First-principles data

compound & space group & case & functional & remark & computed lowest direct bandgap [eV] & experiment \\
\hline
rorisite (CaFCl) & P4/nmm & - & GW (G0W0@PBE) & - & 8.974 & - \\
rhombohedral Si$_5$P$_6$O$_{25}$ & R$\bar{3}$, No. 148 & (0001) biaxial strain, ε = +3.6% & HSE06@PBE & - & 7.232 & - \\
GaN & - & nanosheet & SCAN & - & 2.807 & - \\
GeSiO4 & P-6m2 & - & HSE06@PBE & - & 5.825 & - \\
Ba2GaTaO6 & P4/mmm & - & HSE06@PBE & - & 3.538 & - \\
cubic ScF$_3$ & Pm$\bar{3}$m, No. 221 & - & HSE06 hybrid DFT & - & 9.191 & - \\
Cd2SeTe & R3m & -1.2% biaxial strain in the (0001) plane & GGA-PBE & doubtful: the gap is so narrow that the bands may be crossed or inverted & 0.134 & - \\
tetragonal Ge$_2$TiZrO$_6$ & P4/mmm, No. 123 & - & r²SCAN+rVV10 & - & 1.886 & - \\
wurtzite MgTe & - & under biaxial strain of -3.6% in the (0001) plane, other dimensions fixed & HSEsol & - & 3.404 & unstrained MgTe (β, wurtzite, P63mc): band gap 3.49 eV (direct) \\
monoclinic Si$_2$GeO$_6$ & C2, No. 5 & - & PBE0@PBE & - & 7.465 & - \\
monoclinic WTeO$_6$ & P2$_1$/c, No. 14 & - & PBE0@PBE & - & 4.160 & - \\
GaAlIn6S8 & Amm2 & (010) plane strained biaxially by -2.4% & GGA-PBE & - & 1.200 & - \\
δ-H$_3$AlO$_3$ & - & under biaxial strain of +2% in the (001) plane, other dimensions fixed & GGA-PBEsol & - & 5.330 & - \\
cryolite-type sodium hexafluoroscandate & - & - & HSE06 hybrid DFT & - & 9.359 & - \\
rhombohedral NbTaAg$_2$O$_6$ & R3, No. 146 & (11$\bar{2}$0) biaxial strain, ε = +2.4% & HSE06@PBE & - & 3.805 & - \\
TiSiO4 & Cmmm & - & GW (G0W0@PBE) & - & 2.841 & - \\
GaTe & R3m & - & HSE06@PBE & - & 0.869 & GaTe (P63/mmc): smallest direct gap 1.45 eV (film, optical transmission) \\
CdZnTe2 & R3m & at 0.5 GPa & PBE0@PBE & - & 2.076 & - \\
BaCaMg4P4 & P2/m & +3% biaxial strain in the (100) plane & r2SCAN meta-GGA & - & 1.562 & - \\
SiSn & F-43m & - & GGA-PBE & - & 0.456 & - \\
MoS$_2$ & - & nanosheet, uniaxial strain of +1% in the sheet plane, transverse to the shortest primitive vector & HSE06 hybrid DFT & - & 2.101 & - \\
MgZn2S2Se & P3m1 & - & HSEsol & - & 2.844 & - \\
Cd5S3Se2 & R3m & +1% biaxial strain in the (0001) plane & PBE0 & - & 2.299 & - \\
tetragonal GaTlTe$_2$ & I4/mcm, No. 140 & - & HSE06@PBE & - & 0.921 & - \\
elpasolite LaLiCs$_2$Cl$_6$ & Fm$\bar{3}$m, No. 225 & - & GGA-PBE & - & 4.575 & - \\
trigonal GaScN$_2$ & P3m1, No. 156 & (11$\bar{2}$0) biaxial strain, ε = +4.5% & LDA (VWN) & - & 1.794 & - \\
Sc$_2$ZnSe$_4$ & - & nanosheet & HSE06 hybrid DFT & - & 1.902 & - \\
LaCuSbCl & R3m & - & PBEsol0 & - & 2.906 & - \\
trigonal AlB$_5$N$_6$ & P31m, No. 157 & - & HSE06@PBE & - & 6.531 & - \\
monoclinic GaIn$_2$BP$_4$ & Pm, No. 6 & - & DFT-LDA & - & 0.236 & - \\
Ge3Si & P-6m2 & +2% uniaxial strain along [0001] & HSE06 hybrid DFT & - & 1.064 & - \\
monoclinic Cd$_2$Pb$_8$S$_5$Te$_5$ & Cm, No. 8 & under uniaxial strain of +1% in the [100] direction & r2SCAN meta-GGA & - & 1.179 & - \\